When ordered Si0.5Ge0.5 [C2/m] (under 2 GPa pressure) is calculated with DFT (PBEsol) (remark: without LO-TO splitting), the highest zone-center phonon frequency is 495 cm-1. As measured, Si0.5Ge0.5 (diamond-type random alloy, Fd-3m) has a highest zone-centre phonon of 490 cm⁻¹ (film, 300 K, Raman scattering).
We ran GFN1-xTB (tight binding) on ordered Sn0.125Ge0.125Si0.75 [Pmm2] (+4.5% shear deformation between [010] and [001]) (remark: without LO-TO splitting) and found that its highest zone-center phonon frequency is 460 cm-1.
We ran MACE-MPA-0 (machine-learned potential) on PdSn2 [Fm-3m] (remark: without LO-TO splitting) and found that its highest zone-center phonon frequency is 118 cm-1.
We ran MACE-MPA-0 (machine-learned potential) on Fe4HfSi3 [P4/mmm] (-1% (001) biaxial strain) (remark: without LO-TO splitting) and found that its highest zone-center phonon frequency is 340 cm-1.
We ran PET-OMat-S (machine-learned potential) on YSc2Ga3N6 [P-3m1] (remark: without LO-TO splitting) and found that its highest zone-center phonon frequency is 644 cm-1.
When Cs2RbTlCl4 [I4/mmm] (uniaxial [001] strain of +2%, laterally clamped) is calculated with HSE06 hybrid DFT (remark: without LO-TO splitting), the highest zone-center phonon frequency is 124 cm-1.
We ran GFN1-xTB (tight binding) on WSSe [P-6m2] (+3.6% shear deformation between [1-100] and [0001]) (remark: doubtful: it relaxed to a cell whose proportions differ from the given one's by over 8%; without LO-TO splitting) and found that its highest zone-center phonon frequency is 438 cm-1. Experiment gives WSSe (P3m1) a highest zone-centre phonon of 422 cm⁻¹ (film, 1 layer, 10 K, Raman).
We ran r2SCAN meta-GGA on HfNiBi [F-43m] (+1.5% (110) biaxial strain) (remark: without LO-TO splitting) and found that its highest zone-center phonon frequency is 187 cm-1.
We ran PET-OMat-S (machine-learned potential) on Li2BeZnSb2 [P-4m2] (remark: without LO-TO splitting) and found that its highest zone-center phonon frequency is 394 cm-1.
We ran DFT (PBEsol) on Ge2C3 [I-4m2] (remark: without LO-TO splitting) and found that its highest zone-center phonon frequency is 957 cm-1.
We ran DFT (PBEsol) on SrPt2Zn3 [P6/mmm] (remark: without LO-TO splitting) and found that its highest zone-center phonon frequency is 226 cm-1.
We ran DFT (PBEsol) on Ru2NiAl3 [P-3m1] (at 2.5 GPa) (remark: without LO-TO splitting) and found that its highest zone-center phonon frequency is 369 cm-1.
When AuBiTe2 [R-3m] (in the unit cell of InBiTe2) is calculated with HSE06 hybrid DFT (remark: without LO-TO splitting), the highest zone-center phonon frequency is 88 cm-1.
When SrIn2I4 [C2/m] (under 4 GPa pressure) is calculated with r2SCAN meta-GGA (remark: without LO-TO splitting), the highest zone-center phonon frequency is 149 cm-1.
When Ba2TlSbO6 [I4/m] is calculated with r2SCAN meta-GGA (remark: without LO-TO splitting), the highest zone-center phonon frequency is 702 cm-1.
When ZrIr2SSe5 [Cm] (under 4.5 GPa pressure) is calculated with rVV10 (remark: without LO-TO splitting), the highest zone-center phonon frequency is 322 cm-1.
When ordered Zr0.5Ti0.5Te2 [P2/m] (+1.2% (100) biaxial strain) is calculated with DFT-LDA (remark: without LO-TO splitting), the highest zone-center phonon frequency is 249 cm-1.
We ran rVV10 on ZrMo2Se8 [P-3m1] (remark: without LO-TO splitting) and found that its highest zone-center phonon frequency is 349 cm-1.
When ordered Sn0.125Si0.875 [Cm] is calculated with r2SCAN meta-GGA (remark: without LO-TO splitting), the highest zone-center phonon frequency is 506 cm-1.
When PNO2F6 [Cmmm] (under 2 GPa pressure) is calculated with r2SCAN+D3(BJ) (remark: without LO-TO splitting), the highest zone-center phonon frequency is 2461 cm-1.
We ran DFT (PBEsol) on Mg2CdHgZnTe5 [Cm] (remark: without LO-TO splitting) and found that its highest zone-center phonon frequency is 261 cm-1.
When Y3Sc3AuSi2 [P-62m] is calculated with DFT (PBEsol) (remark: without LO-TO splitting), the highest zone-center phonon frequency is 270 cm-1.
We ran r2SCAN meta-GGA on PtAg3 [Pm-3m] (ε_[111] = +3%, uniaxial) (remark: doubtful: differences from other cells or methods may come from unequal k-meshes, smearings or other settings; without LO-TO splitting) and found that its highest zone-center phonon frequency is 177 cm-1.
We ran MACE-MPA-0 (machine-learned potential) on TiTaCr4 [F-43m] (-2% (110) biaxial strain) (remark: without LO-TO splitting) and found that its highest zone-center phonon frequency is 319 cm-1.
When Fr2PdH6 [Fm-3m] (at 3 GPa) is calculated with r2SCAN meta-GGA (remark: without LO-TO splitting), the highest zone-center phonon frequency is 1995 cm-1.
We ran WC on SrCu2Sn2 [C2/m] (remark: without LO-TO splitting) and found that its highest zone-center phonon frequency is 217 cm-1.
We ran r2SCAN meta-GGA on Ba2Ag2S2Se [C2/m] (+1.5% biaxial strain in the (001) plane) (remark: without LO-TO splitting) and found that its highest zone-center phonon frequency is 213 cm-1.
When ordered CaAuAs0.5P0.5 [P3m1] is calculated with DFT (PBEsol) (remark: without LO-TO splitting), the highest zone-center phonon frequency is 230 cm-1.
When γ-magnesium orthogermanate is calculated with HISS (remark: without LO-TO splitting), the highest zone-center phonon frequency is 818 cm-1. Measurements on it find a highest zone-centre phonon of 777 cm⁻¹ (powder, Raman).
We ran PET-OMat-S (machine-learned potential) on CeIr [P6_3/mmc] (remark: without LO-TO splitting) and found that its highest zone-center phonon frequency is 157 cm-1.
When TiIrBi [F-43m] (under 2 GPa pressure) is calculated with HISS (remark: without LO-TO splitting), the highest zone-center phonon frequency is 222 cm-1.
We ran r2SCAN meta-GGA on Cd7S2Te5 [R3m] (remark: without LO-TO splitting) and found that its highest zone-center phonon frequency is 279 cm-1.